{"formula": "orthorhombic silver niobium oxide", "sg": "Pbcm", "case": "structure relaxed at the r²SCAN level", "measured": "band gap 2.8 eV (polycrystal, UV-vis absorption)", "xc": "LC-ωPBE", "calculated band-gap energy [eV]": 8.43}
{"formula": "BaNd2Ti3O10", "sg": "P21/m", "xc": "DFT (PBE)", "electronic part of the relative permittivity (εel)": 5.35}
{"formula": "c-boron arsenide", "measured": "volume 13.63 Å³/atom (diffraction)", "xc": "HSE06 hybrid DFT", "atomic volume [Å³/atom]": 13.6}
{"formula": "zinc-blende ZnS", "sg": "F-43m", "measured": "static permittivity 8.9 (300 K, oscillator fit to infrared reflectivity)", "xc": "HSEsol", "static relative permittivity": 8.1}
{"formula": "rock-salt TiN", "sg": "Fm-3m", "xc": "r2SCAN+D4", "remark": "the same as without the splitting, since it is a metal in r²SCAN+D4", "highest zone-centre mode frequency (LO/TO splitting included) [cm-1]": 530}
{"formula": "YVO4", "sg": "I41/amd", "measured": "a = 7.107, c = 6.303 Å (295 K, powder XRD)", "xc": "SCAN", "lattice constant a [Å]": 7.112, "c [Å]": 6.273}
{"formula": "CaB3O3(OH)5·4H2O", "sg": "P21/c", "xc": "AM05", "remark": "it relaxed far from the starting structure", "isotropic shear modulus [GPa]": 19.6, "aggregate Young's modulus [GPa]": 48.5, "isotropic Poisson ratio ν": 0.234, "elastic modulus C11 [GPa]": 67.7, "elastic modulus C12 [GPa]": 15.7, "elastic modulus C13 [GPa]": 16.2}
{"formula": "orthorhombic CsSCN (cesium thiocyanate)", "sg": "Pnma", "xc": "r2SCAN meta-GGA", "cohesive energy E_coh [eV/atom]": 4.57}
{"formula": "AgAsSe2", "sg": "R-3m", "measured": "AgAsSe2 (phase not stated): formation enthalpy -54.4 kJ/mol (298 K, EMF)", "xc": "r2SCAN-L", "enthalpy of formation [eV/atom]": -0.08}
{"formula": "orthorhombic CsPbI2Br", "sg": "Pnma", "xc": "rev-vdW-DF2", "lattice constant a [Å]": 9.043, "unit-cell edge length b [Å]": 11.655, "c [Å]": 8.495}
{"formula": "Fe2BP3O12", "sg": "P63/m", "measured": "volume 11.49 Å³/atom (293 K, diffraction)", "xc": "vdW-DF-cx", "atomic volume [Å³/atom]": 11.5}
{"formula": "antifluorite magnesium silicide", "measured": "zone-centre TO phonon 278 cm⁻¹ (infrared absorption maximum)", "xc": "HSEsol", "TO phonon frequency at Γ [cm-1]": 286}
{"formula": "rhombohedral CrF3 (chromium trifluoride)", "sg": "R-3c", "measured": "a = 4.989, c = 13.219 Å (VF3 type)", "xc": "HSE06+D3", "remark": "D3 may have made this false", "lattice constant a [Å]": 4.985, "c [Å]": 13.233}
{"formula": "Ni3TeO6", "sg": "R3", "xc": "r2SCAN+D3", "longitudinal sound velocity [km/s]": 6.91, "vT [km/s]": 3.68, "θD [K]": 563}
{"formula": "CoP", "sg": "Pnma", "xc": "vdW-DF-cx", "elastic modulus C33 [GPa]": 340, "elastic modulus C44 [GPa]": 122, "elastic modulus C66 [GPa]": 128}
{"formula": "trigonal Rb2ZrF6 (rubidium hexafluorozirconate)", "sg": "P-3m1", "xc": "DFT (PBE)", "highest zone-centre mode frequency (LO/TO splitting included) [cm-1]": 553}
{"formula": "tetragonal UB4 (uranium tetraboride)", "sg": "P4/mbm", "measured": "formation enthalpy -245.7 kJ/mol (298 K)", "xc": "revPBE+D3", "enthalpy of formation [eV/atom]": -0.53}
{"formula": "γ-copper iodide", "sg": "F-43m", "measured": "band gap 3.0 eV (approximate)", "xc": "HSE06, corrected for spin-orbit coupling", "calculated band-gap energy [eV]": 2.38}
{"formula": "cubic intermetallic Co2TiGa", "sg": "Fm-3m", "xc": "vdW-DF2", "Co spin moment [μB]": 0.65}
{"formula": "cubic BaB6 (barium hexaboride)", "sg": "Pm-3m", "xc": "revPBE", "calculated band-gap energy [eV]": 0.00}
{"formula": "orthorhombic Na2ZnSn2S6 (sodium zinc tin sulfide)", "sg": "Fdd2", "measured": "band gap 2.71 eV (orthorhombic)", "xc": "HSE06 hybrid DFT", "calculated minimum vertical gap between the valence and conduction bands [eV]": 2.87}
{"formula": "B2 cesium bromide", "measured": "formation enthalpy -400 kJ/mol, or -2.07 eV/atom (298 K)", "xc": "r2SCAN-L", "enthalpy of formation [eV/atom]": -1.96}
{"formula": "trigonal Li2ZrF6 (lithium hexafluorozirconate)", "sg": "P-31m", "xc": "PET-OMAD, harmonic, on a structure that the potential relaxed and DFT didn't", "remark": "without LO-TO splitting", "highest Γ-point phonon frequency [cm-1]": 566}
{"formula": "orthorhombic Ca2CuO3 (dicalcium cuprate)", "sg": "Immm", "xc": "rVV10, Reuss's bound, as under hydrostatic pressure", "bulk modulus B0 [GPa]": 111}